Task: estimate the r²SCAN+D4 result for Pt1 Te5 [P3̄m1].
Answer: mean atomic volume 29.0 Å³ per atom

Task: estimate the DFT-r2SCAN result for Sn2O(PO4)2 [Pnma].
Answer: mean atomic volume 14.2 Å³ per atom

Q: What does r²SCAN+rVV10 give for Ag1 Cd1 Cs4 Sb1 Sn1 [Cm]?
A: The mean atomic volume is 42.7 Å³ per atom.

Q: What does DFT-r2SCAN give for Mo2 Tc1 W1 [Fm3̄m]?
A: The mean atomic volume is 15.4 Å³ per atom.

Task: estimate the DFT-r2SCAN result for TmPdSn [Pnma].
Answer: mean atomic volume 21.4 Å³ per atom

Task: estimate the r²SCAN+U result for Cs3MnO3 [P-1].
Answer: mean atomic volume 23.7 Å³ per atom

As measured, As2S3 (P21/c) has a volume of 23.38 Å³/atom (diffraction).
Q: What does r²SCAN+rVV10 give for orpiment (As₂S₃)?
A: The mean atomic volume is 23.8 Å³ per atom.

Task: estimate the DFT-r2SCAN result for Hf4 Mo1 O1 Sc1 Tc2 [P4/mmm].
Answer: mean atomic volume 16.9 Å³ per atom

Task: estimate the DFT-r2SCAN result for BiThTe [P4/nmm].
Answer: mean atomic volume 31.5 Å³ per atom

Task: estimate the DFT-r2SCAN result for Zr4B2BiS [P-6m2].
Answer: mean atomic volume 18.2 Å³ per atom

In experiments on Li1 Nb3 O8 (P21/c), the volume is 11.40 Å³/atom (diffraction).
Task: estimate the r²SCANh result for Li1 Nb3 O8 [P2₁/c].
Answer: mean atomic volume 11.4 Å³ per atom

Q: What does DFT-r2SCAN give for Al1 Ba4 O8 V1 [Pc]?
A: The mean atomic volume is 16.9 Å³ per atom.

Experiment gives KNbO3 (Amm2) a volume of 12.94 Å³/atom (diffraction).
Q: What does DFT-r2SCAN give for KNbO3 [Amm2]?
A: The mean atomic volume is 13.0 Å³ per atom.

Task: estimate the DFT-r2SCAN result for H6 Ir1 Y1 [P3₂21].
Answer: mean atomic volume 8.4 Å³ per atom

Q: What does rev-vdW-DF2 give for Au1 Ge2 [Pbca]?
A: The mean atomic volume is 19.9 Å³ per atom.

Q: What does DFT-r2SCAN give for Ir1 Mg2 O6 Tc1 [R3]?
A: The mean atomic volume is 10.5 Å³ per atom.

Q: What does DFT-r2SCAN give for Fe3Ni [P4/mmm]?
A: The mean atomic volume is 11.6 Å³ per atom.

Measurements on YNbO4 (C2/c) find a volume of 12.36 Å³/atom (diffraction).
Q: What does DFT-r2SCAN give for M-YNbO₄?
A: The mean atomic volume is 12.3 Å³ per atom.

Q: What does optB86b-vdW give for Al5 Mg1 [Cmcm]?
A: The mean atomic volume is 17.4 Å³ per atom.

As measured, B1 Ni6 Si2 (P-62m) has a volume of 10.38 Å³/atom (diffraction).
Q: What does DFT-r2SCAN give for B1 Ni6 Si2 [P6̄2m]?
A: The mean atomic volume is 10.0 Å³ per atom.

Q: What does DFT-r2SCAN give for In1 La2 N3 [Pnma]?
A: The mean atomic volume is 16.4 Å³ per atom.

Task: estimate the r²SCAN+rVV10 result for Ba4PbBi5 [Pmmm].
Answer: mean atomic volume 38.5 Å³ per atom

Q: What does DFT-HSE06 give for Al1 S6 Ta3 [P6₃22]?
A: The mean atomic volume is 17.2 Å³ per atom.

Task: estimate the r²SCAN+rVV10 result for Ag1 Au1 Cu2 Dy4 Se6 Sr4 Te6 [Pm].
Answer: mean atomic volume 27.2 Å³ per atom